How well do first-principles methods describe Sc11Ir4 (Fm-3m)?

Volume
- calculated, r²SCAN: 19.83 Å³/atom
- expt.: 19.83 Å³/atom (diffraction)